HSE06 run on Si4C3Ge [Pmm2], -1% biaxial strain in the (001) plane (remark: without LO-TO splitting) finished: top optical phonon = 809 cm-1
r2SCAN+rVV10 run on LiTlS [P4/nmm] finished: mean electron mass = 0.27 m_e
mBEEF run on geversite (platinum diantimonide), -2.25% biaxial strain in the (001) plane finished: volume = 21 Å³/atom; vs experiment: unstrained PtSb2 (Pa-3): volume = 22.28 Å³/atom (diffraction)
HISS run on NbO2F (niobium dioxyfluoride) [Imma] finished: volume = 15 Å³/atom
PBEsol run on La2PdPt [Amm2] finished: bulk modulus = 85 GPa
r2SCANh run on Mn3Mg2STe4 [R3m] (remark: not the ground state) finished: computed band gap = 1.4 eV
r2SCAN run on Al3W2V [P4/mmm], on the lattice of Ta3W2V finished: net moment = 0.6 μB/atom
PBEsol run on Ta3Ga [P4/mmm] finished: density of states within about 0.2 eV of the Fermi level = 0.501 states/eV per atom
HSE06 run on V4CN3 [P2/m] finished: volume = 8 Å³/atom
PET-OMAD-S (machine-learned potential) run on CsLaSe2 [R-3m] finished: energy of formation = -1.7 eV/atom
LDA run on VCr2Co6Al3 [Immm] (remark: doubtful: it includes the strain energy of another functional's geometry) finished: energy of formation = -0.3 eV/atom
PBEsol run on Rb3Li2I5 [Immm] finished: energy of formation = -1.5 eV/atom
r2SCAN+D3(BJ)-ATM run on KCd2InTeSe3 [Cm] finished: mean electron mass = 0.15 m_e
HISS+SOC run on Na3AuI2 [I4/mmm] finished: elastic constant C13 = 7.04 GPa, elastic constant C33 = 35.12 GPa, elastic constant C44 = 6.00 GPa, Poisson's ratio (Hill average) = 0.278, longitudinal speed of sound in a polycrystal = 2.517 km/s, transverse speed of sound in a polycrystal = 1.396 km/s
PBEsol run on BaSrMoWO8 [I-4m2] (remark: doubtful) finished: hole mass (harmonic mean over directions) = 2.431 m_e
optB88-vdW run on rhombohedral barium titanium oxide [R3m], +1.5% uniaxial strain along [11-20] finished: energy relative to the unstrained cell = 0.806 meV/atom, uniaxial stress, positive in tension = 1.565 GPa